First-principles data

With r2SCAN+D4, we obtain for CuH (space group P63mc) an a-axis length of 2.822 Å and a c lattice constant of 4.525 Å. In experiments on it, a = 2.89, c = 4.61 Å (wurtzite, X-ray and neutron diffraction).

Calculations on KAg₂SbS₄ (space group I4̄2m, tetragonal) with RPBE yield an a-axis length of 6.864 Å and a c lattice constant of 9.661 Å. Measurements on KAg2SbS4 (I-42m) find a = 6.886, c = 8.438 Å (diffraction).

With r2SCANh, we obtain for Yb₂Ni₁₂P₇ (space group P6̄, hexagonal) an a-axis length of 8.968 Å and a c lattice constant of 3.614 Å. Experimentally, Yb2Ni12P7 (P-6) has a = 9.051, c = 3.658 Å (diffraction).

With revPBE, we obtain for Ag₃VO₄ (space group C2/c, monoclinic) an a-axis length of 11.092 Å, a unit-cell parameter b of 5.294 Å, a c lattice constant of 10.363 Å and a lattice angle β of 118.17 °. In experiments on it, a = 10.188, b = 4.975, c = 10.201 Å (single crystal, 153 K, single-crystal X-ray diffraction, on the paper's own axes).

With rev-vdW-DF2, we obtain for B2 YMg an a-axis length of 3.776 Å. Experimentally, YMg (Pm-3m) has a = 3.79 Å (CsCl type, 298 K).

Calculations on wurtzite ZnS (space group P63mc) with r2SCAN yield an a-axis length of 3.809 Å and a c lattice constant of 6.248 Å. When it is measured, a = 3.82, c = 6.25 Å (wurtzite).

Calculations on Fe₂As (space group P4/nmm, tetragonal) with revPBE yield an a-axis length of 3.760 Å and a c lattice constant of 5.753 Å. When Fe2As (P4/nmm) is measured, a = 3.627, c = 5.973 Å (Cu2Sb type).

With vdW-DF3-opt2, we obtain for pyrite-type NiSe2 (space group Pa-3) an a-axis length of 5.898 Å. Experiment gives NiSe2 (Pa-3) a = 5.95 Å (pyrite type).

With MS2, we obtain for PtSe₂ (space group P3̄m1, trigonal) an a-axis length of 3.698 Å and a c lattice constant of 5.974 Å. When it is measured, a = 3.728, c = 5.081 Å (Cd(OH)2 type, 293 K, X-ray powder diffraction).

With PBE, we obtain for calomel (HgCl) an a-axis length of 4.780 Å and a c lattice constant of 11.046 Å. In experiments on HgCl (I4/mmm), a = 4.46, c = 10.91 Å (HgCl type).

With r2SCAN0, we obtain for δ-NbNi₃ an a-axis length of 4.198 Å, a unit-cell parameter b of 4.997 Å and a c lattice constant of 4.474 Å. In experiments on NbNi3 (Pmmn), a = 4.26, b = 5.116, c = 4.565 Å (diffraction, on the paper's own axes).

Calculations on Ca₂InNbO₆ (space group P2₁/c, monoclinic) with HSE06+D3 yield an a-axis length of 5.456 Å, a unit-cell parameter b of 5.671 Å, a c lattice constant of 9.564 Å and a lattice angle β of 124.97 °.

With rev-vdW-DF2, we obtain for SeCl4 (space group C2/c) an a-axis length of 16.301 Å, a unit-cell parameter b of 10.004 Å, a c lattice constant of 14.624 Å and a lattice angle β of 116.73 °.

Calculations on CrSi (space group P213) with r2SCAN yield an a-axis length of 4.621 Å. Measurements on it find a = 4.607 Å (cubic T^4_1, powder, XRD).

Calculations on rock-salt NaBr (space group Fm-3m) with PBE yield an a-axis length of 6.035 Å. When it is measured, a = 5.977 Å (NaCl structure, 299 K).

With BEEF-vdW, we obtain for hexagonal WC (space group P6̄m2, hexagonal) an a-axis length of 2.921 Å and a c lattice constant of 2.849 Å. Experiment gives WC (P-6m2) a = 2.906, c = 2.836 Å (298 K, grains in Co-bonded hard alloy, nitrided, X-ray diffraction).

With r2SCAN, we obtain for BaMn₂As₂ (space group I4/mmm, tetragonal) an a-axis length of 4.167 Å and a c lattice constant of 13.478 Å. Experimentally, it has a = 4.169, c = 13.473 Å (tetragonal ThCr2Si2-type, single crystal, 293 K, single-crystal x-ray diffraction).

Calculations on CeCu₂Si₂ (space group I4/mmm, tetragonal) with r2SCAN yield an a-axis length of 4.066 Å and a c lattice constant of 9.924 Å. Measurements on it find a = 4.1, c = 9.91 Å (X-ray powder diffraction).

With rVV10, we obtain for Li₂BeF₄ (space group R3̄, rhombohedral) an a-axis length of 13.354 Å and a c lattice constant of 8.934 Å. As measured, it has a = 13.19, c = 8.87 Å (H1_3 type).

With LDA, we obtain for β-Mo₂N an a-axis length of 4.190 Å and a c lattice constant of 7.912 Å. When it is measured, a = 4.2, c = 8 Å (diffraction).

With HSE06, we obtain for sapphire (Al₂O₃) an a-axis length of 4.754 Å and a c lattice constant of 12.979 Å. Measurements on it find a = 4.765, c = 12.982 Å (sapphire).

With AM05, we obtain for GdPt (space group Pnma, orthorhombic) an a-axis length of 7.040 Å, a unit-cell parameter b of 4.474 Å and a c lattice constant of 5.555 Å. Measurements on it find a = 7.088, b = 4.499, c = 5.591 Å (polycrystal, diffraction, on the paper's own axes).

Calculations on K3B6O10Br (space group R3m) with revTPSS yield an a-axis length of 10.164 Å and a c lattice constant of 8.993 Å. Experimentally, it has a = 10.115, c = 8.859 Å (single crystal).

Calculations on demicheleite-(Cl) (BiSCl) with PBE0 (remark: it relaxed far from the starting structure) yield an a-axis length of 7.694 Å, a unit-cell parameter b of 3.975 Å and a c lattice constant of 11.267 Å. When it is measured, a = 7.751, b = 3.995, c = 9.992 Å (diffraction, on the paper's own axes).